Within DFT (r2SCAN), Mo1 Si1 W1 (space group R3m, No. 160) (remark: without LO-TO splitting) is found to have a highest Γ-point phonon frequency of 373 cm^-1.
Within DFT (PBEsol), Cu1 Ru3 (space group P-6m2, No. 187) (remark: without LO-TO splitting) is found to have a highest Γ-point phonon frequency of 287 cm^-1.
Within rigid-ion Morse (force field), Mg1 O2 Zn1 (space group R3m, No. 160) (remark: without LO-TO splitting) is found to have a highest Γ-point phonon frequency of 647 cm^-1.
Within DFT (r2SCAN), calcium dicarbide (space group I4/mmm, No. 139) (+2.4% biaxial strain parallel to (100), zero out-of-plane strain) (remark: without LO-TO splitting) is found to have a highest Γ-point phonon frequency of 1888 cm^-1. Experiment gives unstrained CaC2 (I4/mmm) a highest zone-centre phonon of 1858 cm⁻¹ (Raman).
Within DFT (PBEsol), KO3Cl phase II (space group R3m) (remark: without LO-TO splitting) is found to have a highest Γ-point phonon frequency of 899 cm^-1. In the lab, KO3Cl (P21/m) shows a highest zone-centre phonon of 982 cm⁻¹ (Raman).
cubic Laves phase SrAl2 was studied in DFT (PBEsol) (remark: without LO-TO splitting), where its highest Γ-point phonon frequency equals 303 cm^-1.
L12 LaPd3 (space group Pm-3m, No. 221) (-3.6% biaxial strain parallel to (001), zero out-of-plane strain) was studied in PET-OMAD-S (machine-learned potential) (remark: without LO-TO splitting), where its highest Γ-point phonon frequency equals 217 cm^-1.
Within PET-MAD-S 1.6 (machine-learned potential), AlBP2 (space group R3m) (-0.8% uniaxial strain along [0001]) (remark: without LO-TO splitting) is found to have a highest Γ-point phonon frequency of 721 cm^-1.